Calculated properties

PdAl, thin (001)-oriented layer, thickness ~7 Å, Pt replacing the outermost Al atoms | WC | near-Fermi-level density of states (DOS, window half-width ≈ 0.2 eV): 0.429 states/eV per atom
theta-Al2O3, neutral O-site vacancy (VO) (site 1 of 3), Al-rich limit, 30-atom supercell | revPBE+D3 (remark: doubtful: it includes the strain energy of another functional's geometry) | defect formation energy: 1.63 eV
hexagonal Li3P (P6_3/mmc, no. 194), substitutional Zn impurity at the Li site (ZnLi) (9-fold site), +2% biaxial strain in the (0001) plane, 1/54 doping | HSE06 hybrid DFT (remark: doubtful) | total spin magnetic moment of the cell: 1 μ_B
Mg5CdSSe2Te3 (Cm, no. 8) | DFT (PBE) | mean interatomic distance between cadmium and its 4 nearest neighbouring atoms: 2.686 Å | mean interatomic distance between magnesium and its 4 nearest neighbouring atoms: 2.706 Å
α-MgH2 (P4_2/mnm, no. 136), (0 0 1) surface, film 12.0 angstroms in thickness | PBE+D3 | ionization potential (IP): 5.24 eV
ZrCl3 (P6_3/mcm, no. 193), substitutional W impurity at the Zr site (WZr), sublattice concentration 1/6 | PBE+D3(BJ) | energy of substitution: 4.91 eV
SnTe2 (Pa-3, no. 205), substitutional Br impurity at the Te site (BrTe), sublattice concentration 1/16 | DFT (PBEsol) | energy of substitution: -1.22 eV
ReNCl4 (I4, no. 79), substitutional W impurity at the Re site (WRe), sublattice concentration 1/4 | PET-OMat-S (machine-learned potential) (remark: doubtful: it includes the strain energy of another functional's geometry) | energy of substitution: -0.40 eV
CrZrN2 (P4/mmm, no. 123), (1 1 0) surface, film 8.8 angstroms in thickness | DFT (PBEsol) | near-Fermi-level density of states (DOS, window half-width ≈ 0.2 eV): 0.356 states/eV per atom | spin polarization near the Fermi level: 38.14 % | largest local magnetic moment (spin contribution): 2.393 μ_B
ordered Zn0.5Cd0.5Te (I-42d, no. 122) | DFT (PBEsol) | lattice constant a: 6.295 Å | lattice constant c: 12.47 Å
ordered MoS0.75Se1.25 (P3m1, no. 156), substitutional Nb impurity at the Mo site (NbMo) (site 2 of 4), sublattice concentration 1/12 | HSE06 hybrid DFT | computed HOMO-LUMO energy gap ΔE_HL: 0.000 eV
TiMo3CN (Imm2, no. 44), (0 1 0) surface, film 6.4 angstroms in thickness | DFT (PBE) (remark: doubtful: it includes the strain energy of another functional's geometry) | E_surf: 2.02 J/m^2
Zr2Si (I4/mcm, no. 140), (1 0 0) surface, film 6.6 angstroms in thickness | MACE-MPA-0 (machine-learned potential) | E_surf: 2.19 J/m^2
HfSnO4 (P2_1/c, no. 14), (0 0 1) surface, film 8.0 angstroms in thickness | DFT-LDA | electron affinity χ: 4.68 eV
ZrSiC2 (P3m1, no. 156), neutral Zr-site vacancy (VZr) (site 2 of 3), supercell size: 36 atoms | DFT (PBEsol) (remark: doubtful: the moment doesn't fit the electron count, so bands are partly filled on this k-mesh) | total spin magnetic moment of the cell: 1.874 μ_B | largest local magnetic moment (spin contribution): 0.282 μ_B
tetragonal scheelite BiVO4 (I4_1/a, no. 88), (0 0 1) surface, film 11.6 angstroms in thickness | DFT (PBE) | ionization potential (IP): 7.19 eV
BaReO3 (R-3m, no. 166), substitutional Fe impurity at the Re site (FeRe), (111) biaxial strain ε_∥ = +1.5% (ordered-cell indexing), 25% Fe | DFT (PBE) (remark: doubtful) | lattice constant a: 5.809 Å | lattice constant c: 6.877 Å | average bond length at the dopant site (6 nearest neighbors): 2.085 Å | volume change per atom: -0.717 %
Ni2TlS2 (I4/mmm, no. 139), (1 0 1) surface, film 3.6 angstroms in thickness | PET-MAD-S 1.6 (machine-learned potential) | E_surf: 0.40 J/m^2
CdCl2 (R-3m, no. 166), two-dimensional crystal, 1-layer-thick film | r²SCAN+D3(BJ) | cleavage energy: 0.19 J/m^2
Fe6AsP2 (P-6) | DFT (PBEsol) | near-Fermi-level density of states (DOS, window half-width ≈ 0.4 eV): 1.007 states/eV per atom | spin polarization near the Fermi level: -63.72 % | largest local magnetic moment (spin contribution): 2.142 μ_B
FeNi5Ga2N2 (I4/mmm, no. 139), substitutional In impurity at the Ni site (InNi) (site 1 of 2), 10% In-doped | DFT (PBE) | lattice constant a: 5.530 Å | lattice constant c: 7.572 Å | average bond length at the dopant site (2 nearest neighbors): 2.442 Å | volume change per atom: 6.239 %
CsCl-type MgAu, (1 1 0) surface, film 4.6 angstroms in thickness | DFT (PBEsol) | E_vac − E_F: 3.95 eV
In4PAs2Sb (Pm, no. 6), neutral Sb antisite on the In site (SbIn) (next to 1 As, 1 P and 2 Sb), supercell size: 32 atoms | DFT (PBEsol) (remark: doubtful) | total spin magnetic moment of the cell: 0.332 μ_B | largest local magnetic moment (spin contribution): 0.050 μ_B
zinc-blende BP (F-43m, no. 216), (1 1 0) surface, film 6.4 angstroms in thickness | WC | computed lowest direct bandgap: 1.476 eV [experiment: BP (F-43m): smallest direct gap 4.25 eV (film, photo- and electroreflectance)]